DFT results

Calculations on LaAl₂C (P6₂22) with MACE-MPA-0 (machine-learned potential) yield a polycrystalline shear modulus in the Voigt-Reuss-Hill approximation of 14.02 GPa, a Young's modulus (Voigt–Reuss–Hill average) of 39.96 GPa, an elastic stiffness coefficient c11 of 118.2 GPa, an elastic stiffness coefficient c12 of 108.3 GPa, an elastic stiffness coefficient c13 of 54.21 GPa and an elastic stiffness coefficient c33 of 136.1 GPa.
With PET-MAD-S 1.6 (machine-learned potential), we obtain for LaOs₄Bi₁₂ (Im-3) a polycrystalline shear modulus in the Voigt-Reuss-Hill approximation of 42.16 GPa, a Young's modulus (Voigt–Reuss–Hill average) of 107.9 GPa, an elastic stiffness coefficient c11 of 169.8 GPa, an elastic stiffness coefficient c12 of 37.80 GPa, an elastic stiffness coefficient c44 of 30.98 GPa and a ν_H of 0.280.
Calculations on zirconium silicon telluride (P4/nmm) with MACE-MPA-0+D3(BJ) (machine-learned potential) yield a polycrystalline shear modulus in the Voigt-Reuss-Hill approximation of 76.16 GPa, a Young's modulus (Voigt–Reuss–Hill average) of 184.5 GPa, an elastic stiffness coefficient c11 of 236.6 GPa, an elastic stiffness coefficient c12 of 77.75 GPa, an elastic stiffness coefficient c13 of 68.26 GPa and an elastic stiffness coefficient c33 of 117.0 GPa.
With GFN1-xTB (tight binding), we obtain for β-gallium nitride a polycrystalline shear modulus in the Voigt-Reuss-Hill approximation of 54.32 GPa, a Young's modulus (Voigt–Reuss–Hill average) of 137.2 GPa, an energy difference ΔE with respect to the wurtzite phase of -10.80 meV per atom, a ν_H of 0.263, a H_V (empirical estimate) of 8.202 GPa and a longitudinal sound velocity v_l (polycrystalline) of 5.603 km s⁻¹. In the lab, GaN (F-43m) shows a Knoop hardness of 1830 kgf/mm² (zincblende). In the lab, GaN (F-43m) shows a Young's modulus of 293 GPa (film, Berkovich nanoindentation). In the lab, GaN (P63mc) shows a shear modulus of 118 GPa and a longitudinal speed of sound of 7.8 km/s (from the single-crystal elastic constants). In the lab, GaN (wurtzite, P63mc) shows a Poisson's ratio of 0.23.
With PET-OMAD-S (machine-learned potential), we obtain for Zr₂Nb₃C₂N₃ (Cm) a polycrystalline shear modulus in the Voigt-Reuss-Hill approximation of 142.1 GPa and a Young's modulus (Voigt–Reuss–Hill average) of 360.3 GPa.
Calculations on Co3Ni2Si10 (C2/m) with PET-OMat-S (machine-learned potential) yield a polycrystalline shear modulus in the Voigt-Reuss-Hill approximation of 53.56 GPa, a Young's modulus (Voigt–Reuss–Hill average) of 144.0 GPa, a ν_H of 0.345, a longitudinal sound velocity v_l (polycrystalline) of 6.768 km s⁻¹, a v_t (polycrystal) of 3.295 km s⁻¹ and a Debye temperature from elastic constants of 469.9 K.
Calculations on PbGeSi₁₄ (P-4m2) with PET-OMat-S (machine-learned potential) yield a polycrystalline shear modulus in the Voigt-Reuss-Hill approximation of 51.65 GPa, a Young's modulus (Voigt–Reuss–Hill average) of 126.9 GPa, an elastic stiffness coefficient c11 of 153.9 GPa, an elastic stiffness coefficient c12 of 27.09 GPa, an elastic stiffness coefficient c13 of 52.21 GPa and an elastic stiffness coefficient c33 of 129.1 GPa.
Calculations on Hg₃Zn₅S₈ (P3m1) with Stillinger-Weber (force field) yield a polycrystalline shear modulus in the Voigt-Reuss-Hill approximation of 27.63 GPa, a Young's modulus (Voigt–Reuss–Hill average) of 74.94 GPa, an elastic stiffness coefficient c11 of 130.3 GPa, an elastic stiffness coefficient c12 of 67.66 GPa, an elastic stiffness coefficient c13 of 64.17 GPa and an elastic stiffness coefficient c33 of 127.8 GPa.
Calculations on AlNb₃ (R-3m) with MACE-MPA-0 (machine-learned potential) yield a polycrystalline shear modulus in the Voigt-Reuss-Hill approximation of 55.54 GPa, a Young's modulus (Voigt–Reuss–Hill average) of 150.8 GPa, an elastic stiffness coefficient c11 of 271.8 GPa, an elastic stiffness coefficient c12 of 136.0 GPa, an elastic stiffness coefficient c13 of 132.8 GPa and an elastic stiffness coefficient c33 of 240.6 GPa.
Calculations on MoZrCN (P4/mmm) (using the HfZrCN cell parameters) with PET-OMAD-S (machine-learned potential) yield a polycrystalline shear modulus in the Voigt-Reuss-Hill approximation of 111.1 GPa, a Young's modulus (Voigt–Reuss–Hill average) of 280.6 GPa, an elastic stiffness coefficient c11 of 367.9 GPa, an elastic stiffness coefficient c12 of 123.7 GPa, an elastic stiffness coefficient c13 of 98.58 GPa and an elastic stiffness coefficient c33 of 398.0 GPa.
With LDA, we obtain for SnSi₇ (P-43m) (using the GeSi₇ cell parameters) a polycrystalline shear modulus in the Voigt-Reuss-Hill approximation of 58.40 GPa, a Young's modulus (Voigt–Reuss–Hill average) of 149.0 GPa, an elastic stiffness coefficient c11 of 169.2 GPa, an elastic stiffness coefficient c12 of 81.72 GPa, an elastic stiffness coefficient c44 of 70.86 GPa and a ν_H of 0.276.
Calculations on ScMg₂Se₃F (P-6m2) with PET-OMat-S (machine-learned potential) yield a polycrystalline shear modulus in the Voigt-Reuss-Hill approximation of 36.49 GPa, a Young's modulus (Voigt–Reuss–Hill average) of 93.91 GPa, an elastic stiffness coefficient c11 of 121.6 GPa, an elastic stiffness coefficient c12 of 65.70 GPa, an elastic stiffness coefficient c13 of 37.84 GPa and an elastic stiffness coefficient c33 of 135.6 GPa.